First-principles data

tetragonal WO₃ (P4/ncc) by DFT-PBEsol => lattice constant a 5.249 angstrom, c-axis length 7.870 angstrom, mass density 7.101 g/cm^3, avg. NN distance rNN 1.826 angstrom; vs observed: a = 5.288, c = 7.863 Å (diffraction); WO3 (P21/c): density 7.16 g/cm³
Sn4SiGe5 (Imm2), +3% uniaxial strain along [010], other dimensions held by DFT-PBE => calculated energy gap 0.00 eV
cubic Y₃ScHg₄ (Im3̄m) by PET-OMat-S (machine-learned potential) => arithmetic mean of the Voigt and Reuss shear moduli 27.31 GPa, Young's modulus (Voigt–Reuss–Hill average) 71.93 GPa, elastic tensor component C11 89.45 GPa, elastic tensor component C12 53.36 GPa, elastic tensor component C44 36.07 GPa
Ni2PAs (P-6m2), +3% biaxial strain in the (0001) plane, other dimensions held by DFT (LDA) => calculated energy gap 0.00 eV
c-BN, under biaxial strain of +1% in the (001) plane by PBE+D4 (remark: without LO-TO splitting) => highest phonon wavenumber at q = 0 (without LO–TO splitting) 1033 1/cm; vs observed: unstrained BN (zinc blende, F-43m): highest zone-centre phonon 1055 cm⁻¹ (UV Raman)
InSb (Immm), -0.5% biaxial strain in the (100) plane by DFT-PBEsol => volume 26.2 Å3/atom; vs observed: unstrained InSb (F-43m): volume 33.98 Å³/atom (diffraction)
rhombohedral TiNbCN (R3m) by DFT (LDA) => calculated energy gap 0.00 eV
Ce2SnSiO8 (I-4m2), +2% biaxial strain in the (110) plane by DFT-PBE => lattice constant a 7.154 angstrom, c-axis length 6.788 angstrom, mass density 5.312 g/cm^3, avg. NN distance rNN 1.895 angstrom, minimum first-shell distance around Ce 2.221 angstrom, longest center-to-vertex distance in the Ce coordination polyhedron 2.429 angstrom
trigonal ordered In₀.₅Ga₀.₅As (P3m1) by DFT-PBE => volume 26.7 Å3/atom
CdPb₅O₆, sheet, -0.5% in-plane uniaxial strain perpendicular to the shortest lattice vector by HSE06@PBE => electron affinity (EA) 2.11 eV
Pt4AgCuIn2 (P4/mmm), -3% uniaxial strain along [110] by DFT-PBEsol => density of states within about 0.2 eV of the Fermi energy 0.246 states/eV per atom
rhombohedral Ca₃Mg₃Gd₂ (R3̄m), under biaxial strain of -1.2% in the (0001) plane by DFT-PBEsol => volume 30.4 Å3/atom
trigonal YGdO₃ (P3m1) by hybrid DFT (HSE06) => maximum local spin moment 6.842 μ_B
orthorhombic Sc₃Co₂Ge₃ (Cmcm) by optB86b-vdW => density of states within about 0.4 eV of the Fermi energy 0.683 states/eV per atom
hexagonal CsMgCl₃, [0001] axis strained uniaxially by +1.5% by DFT-PBEsol => me* 0.38 m_e
rock salt LuTe (Fm3̄m) by PBE+D3(BJ) => density of states within about 0.2 eV of the Fermi energy 0.531 states/eV per atom, mean Fermi velocity ⟨vF⟩ 8.429 10⁵ m/s
monoclinic Ge₉SnSi₂ (Cm) by PET-OMat-S (machine-learned potential) => volume 24.2 Å3/atom
double perovskite Ba₂FeMoO₆, at 4 gigapascals by DFT-PBE => density of states within about 0.2 eV of the Fermi energy 0.196 states/eV per atom, spin polarization P close to the Fermi level -100 %, maximum local spin moment 3.565 μ_B; vs observed: Ba2FeMoO6 (Fm-3m) at ambient pressure: ordered moment 4.1 μB (for Fe, 10 K, neutron powder diffraction)
rhombohedral CdB₂ZrO₆ (R3̄), under biaxial strain of +2% in the (0001) plane by DFT-PBEsol => calculated energy gap 3.80 eV
tetragonal ordered Sc₀.₅In₀.₅N (P4/mmm), [110] axis strained uniaxially by -3% by DFT (r2SCAN) => frequency of the lowest Γ-point optical mode (negative values denote imaginary frequencies) 153.0 1/cm
cubic La₂CuTiS₆ (Fm3̄m) by DFT-PBEsol => density of states within about 0.2 eV of the Fermi energy 0.292 states/eV per atom
tetragonal ZrWO₅ (I4mm) by DFT-PBEsol => volume 19.3 Å3/atom
monoclinic ordered IrPtGe₀.₅Si₁.₅ (Pm), (001) biaxial strain, ε∥ = +2%, ε⊥ = 0 by PET-OMat-S (machine-learned potential) => energy difference ΔE with respect to the unstrained lattice 14.84 meV per atom, average in-plane stress (tensile positive) 7.397 GPa
orthorhombic K₂MgO₂ (Immm) by DFT-PBE (remark: without LO-TO splitting) => highest phonon wavenumber at q = 0 (without LO–TO splitting) 482 1/cm
cubic ordered In₀.₇₅Al₀.₂₅N (P4̄3m), in the unit cell of Ga₃AlN₄ by GW (G0W0 from PBE) => calculated energy gap 2.33 eV
monoclinic Zr₅Te₂Se₂ (C2/m), under biaxial strain of +2% in the (100) plane by DFT-PBE => volume 24.3 Å3/atom
tetragonal PbSiC₂ (I4̄2d) by MS2 => calculated energy gap 1.63 eV
rhombohedral BiMn₂ScO₆ (R3), under biaxial strain of -1.6% in the (0001) plane by DFT-PBE (remark: doubtful) => net magnetic moment μ 0.80 μ_B/atom
AgY2Zn8In (Pmmm) by PBE+SOC => density of states within about 0.4 eV of the Fermi energy 0.447 states/eV per atom
cubic Co₂CrGa (Fm3̄m) by DFT-PBEsol => mass density 8.865 g/cm^3, avg. NN distance rNN 2.443 angstrom, lattice constant a 5.641 angstrom, mean bond length between the Cr site and its 8 nearest neighbours 2.443 angstrom; vs observed: a = 5.765 Å (polycrystal, 295 K, powder X-ray diffraction)
trigonal ordered MoS₁.₅Se₀.₅ (P3m1), [112̄0] axis strained uniaxially by -0.5% by PET-MAD-S 1.6+D3(BJ) (machine-learned potential) => volume 18.4 Å3/atom
orthorhombic NbMoRuCo (Pmmm), under biaxial strain of -1.2% in the (001) plane by DFT-PBE => longest center-to-vertex distance in the Co coordination polyhedron 2.793 angstrom, strain component in the direction normal to (001) 1.677 %